Simulation summary

Cr2HF (space group P-4m2), at 6 GPa by DFT-r2SCAN (remark: not the ground state) => magnetic moment 1.4 Bohr magnetons per atom
Ga2MnSi (space group Fm-3m), on the lattice of Ni2MnSi by DFT-PBEsol => magnetic moment 0.1 Bohr magnetons per atom
Fe2Co3Ag3 (space group P4mm), +1.5% uniaxial strain along [001], other dimensions held by DFT-PBEsol => magnetic moment 1.3 Bohr magnetons per atom
MoVS2Se2 (space group P3m1), -3% biaxial strain in the (0001) plane by PBE+D3(BJ) => magnetic moment 0.1 Bohr magnetons per atom
bcc nickel, at 4.5 GPa by DFT (LDA) => magnetic moment 0.4 Bohr magnetons per atom [experimental value: Ni (bcc, Im-3m): saturation moment per atom = 0.52 μB (film, grown on GaAs(100), thickness up to 3.5 nm)]
spinel MnFe2O4 (space group Fd-3m) by SCAN => magnetic moment 0.7 Bohr magnetons per atom [experimental value: saturation moment per atom = 0.714 μB (extrapolated to 0 K)]
MnFe2Pd (space group Pmmm), on the lattice of MnFe2Ni by DFT-PBE (remark: doubtful) => magnetic moment 0.6 Bohr magnetons per atom
CoZn3O4 (space group Pm) by DFT-HSE06 => magnetic moment 0.0 Bohr magnetons per atom
cubic CaVO3 by DFT-PBE (remark: doubtful) => magnetic moment 0.0 Bohr magnetons per atom
Co2NiAgAl4 (space group Pmmm), -1% uniaxial strain along [100] by DFT-PBEsol => magnetic moment 0.1 Bohr magnetons per atom
quaternary Heusler CrFeCoGa (space group F-43m) by DFT (LDA) (remark: doubtful: the cells may be in different spin or electronic states, so their differences needn't come from the stated change) => magnetic moment 0.4 Bohr magnetons per atom [experimental value: saturation moment per atom = 0.5175 μB (cubic quaternary Heusler, LiMgPdSn type, 8 K, magnetisation isotherm)]
Na4RuIrO6 (space group C2) by vdW-DF-cx => magnetic moment 0.2 Bohr magnetons per atom
EuAl4 (space group I4/mmm) by DFT-PBEsol => magnetic moment 1.4 Bohr magnetons per atom [experimental value: saturation moment per atom = 1.36 μB (tetragonal BaAl4-type, single crystal, in a saturating field, 2 K, magnetisation versus field)]
PtNiCu2 (space group Pmm2) by DFT-PBEsol => magnetic moment 0.1 Bohr magnetons per atom
Mg7MnAs4 (space group P-42m) by DFT-PBE => magnetic moment 0.2 Bohr magnetons per atom
RuCoNi (space group P3m1), +3% biaxial strain in the (0001) plane by rSCAN => magnetic moment 1.1 Bohr magnetons per atom